Computed values

| compound | space group | case | theory | remark | result | experiment |
|---|---|---|---|---|---|---|
| Mo$_{2}$Ga$_{2}$C (molybdenum gallium carbide) | P6$_{3}$/mmc | Ge$_{\mathrm{Ga}}$ center, 1 in 16 | MACE-MPA-0 (machine-learned potential) | - | substitution energy -0.01 eV | - |
| K$_{2}$NbSnO$_{6}$ (potassium niobium tin oxide) | Fm-3m | Ga$_{\mathrm{Sn}}$ center, 1 in 4 | r²SCAN | - | lattice constant a 8.051 Å; mean distance from the doped site to its 6 nearest neighbours 2.018 Å; change in volume per atom -1.186 % | - |
| wurtzite-derived beryllium silicon nitride | - | W$_{\mathrm{Si}}$ center, 1 in 16 | HSE06 | doubtful: two programs disagree under PBEsol | largest spin moment on one atom 0.932 μB | - |
| N2 Si1 Ti4 | Cmcm | - | HSE06 | - | density of states within about 0.4 eV of the Fermi level 0.385 states/eV per atom | - |
| LiRaAgAs$_{2}$ (lithium radium silver arsenide) | I-4m2 | S$_{\mathrm{As}}$ center, 1 in 10 | PBEsol | - | density of states within about 0.4 eV of the Fermi level 0.226 states/eV per atom | - |
| C3 N4 Nb4 W3 | P3m1 | - | HSE06 | - | bulk modulus 368 GPa | - |
| Hf5Pd3 | P4/mmm | - | MACE-MPA-0 (machine-learned potential) | - | volume 19.2 Å³ per atom | - |
| mercury(I) sulfate | P2/c | - | r²SCAN+D3(BJ) | - | volume 16.6 Å³ per atom | volume = 16.59 Å³/atom (295 K, diffraction) |
| La-Co-In compound La$_{3}$Co$_{2}$In$_{4}$ | P3 | - | r²SCAN | - | lattice constant a 7.962 Å; lattice constant c 3.922 Å | - |
| magnesium germanide | P-62m | - | HSE06 | doubtful: it includes the strain energy of another functional's geometry | energy of formation -0.24 eV per atom | Mg2Ge (Fm-3m): formation enthalpy = -120 kJ/mol (most negative of the published measurements) |
| Ga3 N2 P1 | Imm2 | - | r²SCAN | - | energy of formation -0.43 eV per atom | - |
| LiZr3 | I4/mmm | - | optB88-vdW | - | density of states within about 0.4 eV of the Fermi level 1.044 states/eV per atom | - |
| Sr-Co-Ga compound SrCo$_{2}$Ga$_{2}$ | I4/mmm | (100) surface plane, 4.1 Å film | r²SCAN | - | surface energy 1.00 J/m² | - |
| HfZr$_{5}$NbN$_{7}$ (hafnium zirconium niobium nitride) | R3m | neutral Hf$_{\mathrm{Zr}}$ center (site 4 of 5), 42-atom cell, from the pure elements | HSE06 | doubtful: it includes the strain energy of another functional's geometry | defect formation energy 0.15 eV | - |
| In2SbSe | P4/mmm | (110) surface, 8.9 Å film | r²SCAN | - | mean distance to the nearest neighbour 2.892 Å; distance between the film's outermost nuclei 6.141 Å; shortest distance between two atoms 2.823 Å | - |
| C1 Hf2 Se1 | P6$_{3}$/mmc | - | PBEsol | - | volume 15.4 Å³ per atom | - |
| Sc-Au-Ag-Ga compound Sc$_{4}$Au$_{2}$AgGa | R-3m | - | r²SCAN | - | density of states within about 0.2 eV of the Fermi level 0.641 states/eV per atom | - |
| MgTi$_{4}$N$_{5}$ (magnesium titanium nitride) | Immm | (001) surface plane, 14.9 Å film | BEEF-vdW | - | work function 3.56 eV | - |
| Hf$_{3}$CrAl$_{2}$C$_{2}$ (hafnium chromium aluminum carbide) | P3m1 | neutral N$_{\mathrm{i}}$ center, 32-atom cell | r²SCAN+rVV10 | - | density of states within about 0.4 eV of the Fermi level 0.351 states/eV per atom; spin polarisation near the Fermi level 10.04 %; net spin moment of the cell 7.035 μB; largest spin moment on one atom 2.005 μB | - |
| InGa$_{3}$Al$_{2}$N$_{6}$ (indium gallium aluminum nitride) | C2 | (100) surface plane, 9.6 Å film | PBEsol | - | electron affinity 4.30 eV | - |
| At2 Sn1 | - | Al$_{\mathrm{Sn}}$ center in a sheet, 1 in 12 | SOGGA | - | ionization potential 4.35 eV | - |
| Ge1 Te4 Y5 | - | slab cut parallel to the (001) plane, about 9 Å thick, with Sc for the outermost Y | HSE06 | - | work function 3.32 eV | - |
| As3 In8 P4 Sb1 | P3m1 | neutral In$_{\mathrm{P}}$ center (site 4 of 4), 48-atom cell, from the pure elements | PET-OMat-S (machine-learned potential) | - | defect formation energy 1.83 eV | - |
| As3 Ba4 Sb1 | P1 | - | vdW-DF-cx | - | density of states within about 0.4 eV of the Fermi level 0.208 states/eV per atom | - |
| As1 Se2 | C2/m | two-dimensional (2D) nanosheet, 3 layers | HSE12s | - | computed band gap 1.24 eV | - |
| Fe-Rh-Ni compound FeRhNi$_{6}$ | P4/mmm | neutral Rh$_{\mathrm{Fe}}$ center, 32-atom cell, from the pure elements | r²SCAN | - | defect formation energy 0.43 eV | - |
| Ti-W compound Ti$_{2}$W$_{3}$ | - | slab cut parallel to the (0001) plane, about 9 Å thick ({111} on the underlying cubic axes) | v2-sregTM | - | work function 3.62 eV | - |
| Hg2 Ni1 O6 Te1 | R-3 | - | r²SCAN+rVV10 | not the ground state | largest spin moment on one atom 1.706 μB | - |
| KNiIrCl6 | P312 | neutral H interstitial, 27-atom cell | optB88-vdW | - | computed widest gap near the Fermi level 0.906 eV; computed gap between filled and empty levels 0.906 eV | - |
| Ta$_{4}$GaAlC$_{2}$ (tantalum gallium aluminum carbide) | P-6m2 | B$_{\mathrm{C}}$ center, 1 in 8 | MACE-MPA-0 (machine-learned potential) | - | substitution energy 0.27 eV | - |
| In3Ga2SbAs4 | Cm | - | r²SCAN | - | mean distance from Ga to its 4 nearest neighbours 2.516 Å | - |
| La-Au-Zn-Ga compound LaAu$_{2}$ZnGa | F222 | - | optB88-vdW | doubtful: it relaxed to a cell whose proportions differ from the given one's by over 8% | density of states within about 0.4 eV of the Fermi level 0.585 states/eV per atom | - |